[MACE-MPA-0+D3(BJ) (machine-learned potential)] AlGaP₂S₈ (C2): lowest optical phonon frequency at Γ (imaginary shown as negative) = 51.23 cm^-1
[PBEsol] barium gallium hydride BaGa₂H₂ (P3̄m1), uniaxial [0001] strain of +1.5%: lowest optical phonon frequency at Γ (imaginary shown as negative) = 98.80 cm^-1
[LDA] GeSi₂ (I4̄m2), ε_biax = +1% in the (001) plane: lowest optical phonon frequency at Γ (imaginary shown as negative) = 95.38 cm^-1
[MACE-MPA-0 (machine-learned potential)] scandium gallium nitride Sc₅Ga₂N₇ (R3̄m): lowest optical phonon frequency at Γ (imaginary shown as negative) = 74.06 cm^-1
[PET-OMat-S (machine-learned potential)] Ga₂Al₂AsSb₃ (R3m): lowest optical phonon frequency at Γ (imaginary shown as negative) = 37.26 cm^-1
[LDA] alpha-BeCl2 (Ibam): lowest optical phonon frequency at Γ (imaginary shown as negative) = 84.78 cm^-1
[PET-OMat-S (machine-learned potential)] InGaPAs (R3m), -0.5% biaxial strain in the (0001) plane: lowest optical phonon frequency at Γ (imaginary shown as negative) = 53.59 cm^-1
[r2SCAN] trigonal tellurium, ε_biax = +1% in the (0001) plane: lowest optical phonon frequency at Γ (imaginary shown as negative) = 80.27 cm^-1
[SevenNet-0+D3(BJ) (machine-learned potential)] Ti3InN (Pm-3m), +0.75% uniaxial strain along [110]: lowest optical phonon frequency at Γ (imaginary shown as negative) = 151.1 cm^-1
[LDA] ordered GeS₀.₅Se₀.₅ (Amm2): lowest optical phonon frequency at Γ (imaginary shown as negative) = -127.1 cm^-1
[PBEsol] lead aluminum niobium oxide Pb₂AlNbO₆ (P4/mmm): lowest optical phonon frequency at Γ (imaginary shown as negative) = -89.55 cm^-1
[MACE-MPA-0 (machine-learned potential)] manganese iron germanide Mn₃FeGe₄ (R3): lowest optical phonon frequency at Γ (imaginary shown as negative) = 104.7 cm^-1
[PBE+D3(BJ)] PbOS (P4/nmm): lowest optical phonon frequency at Γ (imaginary shown as negative) = -131.2 cm^-1
[PBEsol] PbZnSeTe (R3m): lowest optical phonon frequency at Γ (imaginary shown as negative) = 22.79 cm^-1, average electronic part of the relative permittivity = 9.172, directionally averaged long-wavelength refractive index = 3.029
[PBEsol] vanadium molybdenum nitride VMoN₂ (P6̄m2): lowest optical phonon frequency at Γ (imaginary shown as negative) = 151.2 cm^-1
[PET-OMat-S (machine-learned potential)] zinc-blende aluminum phosphide (F4̄3m), ε_biax = -1.6% in the (001) plane: lowest optical phonon frequency at Γ (imaginary shown as negative) = 433.6 cm^-1
[PBEsol] VSi (Cmmm): lowest optical phonon frequency at Γ (imaginary shown as negative) = -63.30 cm^-1
[GFN1-xTB (tight binding)] ordered Si₀.₅Ge₀.₅ (Pmna): lowest optical phonon frequency at Γ (imaginary shown as negative) = 64.56 cm^-1
[r2SCAN] glaserite-type K₃NaSe₂O₈ (P3̄m1), uniaxial [11̄00] strain of -1.5%: lowest optical phonon frequency at Γ (imaginary shown as negative) = 38.59 cm^-1, average electronic part of the relative permittivity = 2.440, directionally averaged long-wavelength refractive index = 1.562
[SevenNet-0 (machine-learned potential)] LiBGeO4 (I-4), -2.4% biaxial strain in the (001) plane: lowest optical phonon frequency at Γ (imaginary shown as negative) = 218.9 cm^-1
[r2SCAN] hcp cobalt, ε_biax = +1.2% in the (0001) plane (remark: doubtful: the result may have an error that comes from the set-up or the analysis): lowest optical phonon frequency at Γ (imaginary shown as negative) = -245.9 cm^-1
[PBEsol] orthorhombic barium titanate, +2% biaxial strain in (100), no Poisson relaxation: lowest optical phonon frequency at Γ (imaginary shown as negative) = 40.85 cm^-1, average electronic part of the relative permittivity = 5.659, directionally averaged long-wavelength refractive index = 2.379; vs measured: unstrained BaTiO3 (orthorhombic, Amm2): refractive index = 2.395 (at 589 nm, least principal value); unstrained BaTiO3 (tetragonal perovskite, P4mm): electronic permittivity = 5.3 (single crystal, ellipsometry)
[PET-OMat-S (machine-learned potential)] intermetallic Ni₃Ag₃Sn₂ (P4̄m2): lowest optical phonon frequency at Γ (imaginary shown as negative) = 44.03 cm^-1
[PBEsol] InAl₂BP₄ (P3m1): lowest optical phonon frequency at Γ (imaginary shown as negative) = 49.29 cm^-1
[PET-OMat-S (machine-learned potential)] titanium aluminide (P6̄m2), +1.6% biaxial strain in (112̄0), no Poisson relaxation: lowest optical phonon frequency at Γ (imaginary shown as negative) = 158.3 cm^-1
[PBEsol] Y₄As₂S₃ (P6̄m2): lowest optical phonon frequency at Γ (imaginary shown as negative) = 35.53 cm^-1
[MACE-MPA-0 (machine-learned potential)] cobalt niobium zirconium silicide Co₄NbZrSi₄ (C2/m): lowest optical phonon frequency at Γ (imaginary shown as negative) = 106.6 cm^-1
[PBEsol] yttrium niobate (I4₁/a), in the YVO₄ lattice: lowest optical phonon frequency at Γ (imaginary shown as negative) = 76.85 cm^-1, average electronic part of the relative permittivity = 4.934, directionally averaged long-wavelength refractive index = 2.221, birefringence (ne − no) = -0.020
[LDA] wurtzite boron nitride, uniaxial [11̄00] strain of +2%: lowest optical phonon frequency at Γ (imaginary shown as negative) = 472.2 cm^-1, average electronic part of the relative permittivity = 4.585; vs measured: unstrained BN (phase not stated): electronic permittivity = 4.5
[MACE-MPA-0 (machine-learned potential)] ordered Ta₅Ge₁.₅Si₁.₅ (Fmm2): lowest optical phonon frequency at Γ (imaginary shown as negative) = 90.40 cm^-1
[PBE] gallium lutetium aluminum oxide Ga₂LuAlO₆ (R3): lowest optical phonon frequency at Γ (imaginary shown as negative) = 132.7 cm^-1, average electronic part of the relative permittivity = 4.197, directionally averaged long-wavelength refractive index = 2.049, birefringence (ne − no) = -0.065
[PET-OMAD-S (machine-learned potential)] ordered Sc₀.₅In₀.₅N (R3̄m), ε_biax = -1.2% in the (0001) plane: lowest optical phonon frequency at Γ (imaginary shown as negative) = 145.6 cm^-1